Computed values

crystal & space group & system & method & calculated band gap E$_g$ [eV] & measured \\
\hline
MgScNi & P-62m & - & DFT-HSE06 & 0.00 & - \\
Mg-Sc-Pd-Au compound Mg$_3$Sc$_3$Pd$_2$Au & P-62m, #189 & (10-10) facet, 12.4 Å film & HSE12 & 0.00 & - \\
vanadium tin platinum sulfide VSnPtS$_6$ & Cm, #8 & 2D slab, 1 layer & HSE06+D3(BJ) & 0.43 & - \\
LaVO4 & I41/a & (001) surface, 11.9 Å film & DFT-HSE06 & 4.62 & bulk LaVO4 (monoclinic monazite, P21/c): band gap 3.5 eV (powder) \\
Ag-Cu compound Ag$_7$Cu & Cmmm, #65 & (100) facet, 19.4 Å film & DFT-HSE06 & 0.00 & - \\
ordered Sn$_{0.5}$Ge$_{0.5}$Sc$_2$Te$_4$ & C222, #21 & - & DFT-HSE06 & 0.83 & - \\
Nb-Mo-Cr compound Nb$_6$MoCr & I4/mmm, #139 & (100) facet, 6.8 Å film & DFT-HSE06 & 0.00 & - \\
indium sulphide & Cmc2$_1$, #36 & 2D slab, 2 layers & HSE06+D3 & 2.64 & bulk In2S3 (β, I41/amd): band gap 2.1 eV (indirect) \\
Ti$_2$Zr$_4$BSb$_2$ & Amm2, #38 & - & TM & 0.00 & - \\
Np$_2$NSb & R-3m, #166 & - & PBEsol+SOC & 0.00 & - \\
ordered BaAs$_{1.5}$P$_{1.5}$ & Cm, #8 & - & DFT-PBEsol & 0.29 & - \\
manganese zinc oxide Mn$_2$ZnO$_6$ & P-31m, #162 & (10-10) facet, 12.4 Å film & DFT-HSE06 & 0.00 & - \\
ordered MoS$_{1.25}$Se$_{0.5}$Te$_{0.25}$ & Pm, #6 & - & HISS & 1.56 & - \\
Sr$_2$SbBr & - & (001)-oriented film, about 10 Å thick ({100} on the underlying cubic axes) & DFT-PBEsol & 0.97 & - \\
Pt-Ag compound PtAg$_5$ & - & (10-10)-oriented film, about 13 Å thick ({11-20} on the underlying hexagonal axes), with Au for the outermost Ag & HISS & 0.00 & - \\
lanthanum scandium germanide La$_2$ScGe$_2$ & P4/mbm, #127 & (100) facet, 7.5 Å film & DFT-HSE06 & 0.00 & - \\
indium gallium phosphide In$_2$GaP$_3$ & P-4m2, #115 & - & DFT (LDA) & 0.52 & - \\
Mo$_{10}$B$_4$AsP & I422, #97 & - & r2SCAN+SOC & 0.00 & - \\
Zr-In compound Zr$_2$In & C2/m, #12 & (001) facet, 20.7 Å film & DFT-HSE06 & 0.00 & - \\
La2PdAl6 & P-3m1 & (10-10) surface, 21.0 Å film & DFT (LDA) & 0.00 & - \\
ruthenium silicide Ru$_2$Si & - & (010)-oriented film, about 8 Å thick, with Co for the outermost Ru & DFT-HSE06 & 0.00 & - \\
titanium gallium carbide Ti$_6$GaC & R-3, #148 & (11-20) facet, 11.6 Å film & HISS & 0.00 & - \\
Sr-Au-Al compound SrAu$_2$Al$_2$ & - & (100)-oriented film, about 9 Å thick (on the ordered crystal's own axes) & HISS+SOC & 0.00 & - \\
CaSn2S3 & I4/mmm & (110) surface, 11.4 Å film & HSEsol & 1.95 & - \\